Simulation summary

We ran DFT-HSE06 on Bi2Ge3S6 (space group C2/m) and found that its computed minimum vertical gap between the valence and conduction bands is 0.82 eV, its computed Eg (with SOC) is 0.37 eV and its computed direct band gap with SOC is 0.37 eV.
We ran DFT-HSE06 on K2PmTbSe4 (space group P2/m) (remark: 4f levels left out) and found that its computed minimum vertical gap between the valence and conduction bands is 2.64 eV.
When CdCoBr4 (space group C2221) is calculated with DFT-HSE06, the computed minimum vertical gap between the valence and conduction bands is 3.93 eV.
We ran DFT-HSE06 on Na2MnCl4 (space group Cmmm) and found that its computed minimum vertical gap between the valence and conduction bands is 5.17 eV.
When hafnium disulphide (space group Fd-3m) is calculated with GW (G₀W₀@r2SCAN), the computed minimum vertical gap between the valence and conduction bands is 1.79 eV, the Z_VBM is 0.76, the quasiparticle weight at the conduction band minimum is 0.78, the computed Eg (with SOC) is 1.74 eV and the computed direct band gap with SOC is 1.74 eV. In experiments on HfS2 (P-3m1), the band gap is 1.7 eV.
When Cu2O(AsO4) (space group Pc) is calculated with DFT-HSE06, the computed minimum vertical gap between the valence and conduction bands is 1.36 eV.
When β-silver(I) iodide is calculated with DFT-HSE06, the computed minimum vertical gap between the valence and conduction bands is 2.53 eV, the computed Eg (with SOC) is 2.25 eV and the computed direct band gap with SOC is 2.25 eV. Experimentally, it has a band gap of 2.8 eV (wurtzite, 300 K).
We ran r2SCAN+U+rVV10 on Rb2NiCl7 (space group C2/c) and found that its computed minimum vertical gap between the valence and conduction bands is 0.78 eV.
We ran DFT-HSE06 on CsNdS2 (space group P6_3/mmc) (remark: 4f levels left out) and found that its computed minimum vertical gap between the valence and conduction bands is 3.50 eV.
We ran DFT-r2SCAN on CaTi2F10 (space group C2) and found that its computed minimum vertical gap between the valence and conduction bands is 4.91 eV.
When Rb2Cu3RhF12 (space group R-3m) is calculated with DFT-HSE06, the computed minimum vertical gap between the valence and conduction bands is 1.36 eV.
When Cu3Co3Te2O16 (space group P1) is calculated with DFT-HSE06, the computed minimum vertical gap between the valence and conduction bands is 1.57 eV and the computed Eg (with SOC) is 1.52 eV.
When Na4BaSb2 (space group R-3m) is calculated with DFT-HSE06, the computed minimum vertical gap between the valence and conduction bands is 1.44 eV, the computed Eg (with SOC) is 1.26 eV and the computed direct band gap with SOC is 1.26 eV.
We ran DFT-HSE06 on Ta3TeI4Br3 (space group P3m1) and found that its computed minimum vertical gap between the valence and conduction bands is 1.44 eV, its computed Eg (with SOC) is 1.36 eV and its computed direct band gap with SOC is 1.40 eV.
We ran DFT-HSE06 on Rb2ThBr4F2 (space group C2/m) and found that its computed minimum vertical gap between the valence and conduction bands is 5.33 eV, its computed Eg (with SOC) is 5.08 eV and its computed direct band gap with SOC is 5.29 eV.
We ran DFT-HSE06 on Rb3Ba2PaO6 (space group C2/m) and found that its computed minimum vertical gap between the valence and conduction bands is 4.69 eV, its computed Eg (with SOC) is 4.34 eV and its computed direct band gap with SOC is 4.46 eV.
When cyclotriborazane (B3N3H12) is calculated with DFT-HSE06, the computed minimum vertical gap between the valence and conduction bands is 7.30 eV and the computed Eg (with SOC) is 7.30 eV.
We ran DFT-HSE06 on Rb2TaBr4F2 (space group C2/m) and found that its computed minimum vertical gap between the valence and conduction bands is 2.57 eV.
When BaCoPaO5 (space group C2/c) is calculated with DFT-HSE06, the computed minimum vertical gap between the valence and conduction bands is 3.03 eV and the computed Eg (with SOC) is 2.96 eV.
We ran DFT-HSE06 on Tl3PmAc2S6 (space group C2/m) (remark: 4f levels left out) and found that its computed minimum vertical gap between the valence and conduction bands is 2.81 eV, its computed Eg (with SOC) is 2.59 eV and its computed direct band gap with SOC is 2.68 eV.
We ran DFT-HSE06 on Sr2AmOsO6 (space group P2_1/c) and found that its computed minimum vertical gap between the valence and conduction bands is 1.28 eV.
When Cs2CO3 (space group Pnma) is calculated with DFT-HSE06, the computed minimum vertical gap between the valence and conduction bands is 4.78 eV and the computed Eg (with SOC) is 4.78 eV.
When inverse spinel nickel gallate (space group Imma) is calculated with DFT-HSE06, the computed minimum vertical gap between the valence and conduction bands is 3.71 eV. Experiment gives NiGa2O4 (alloy, Fd-3m) a band gap of 3.8 eV (film, spectroscopic ellipsometry).
We ran GW (G₀W₀@HSE06) on B6C (space group R-3m) and found that its computed minimum vertical gap between the valence and conduction bands is 0.36 eV, its Z_VBM is 0.78 and its quasiparticle weight at the conduction band minimum is 0.78.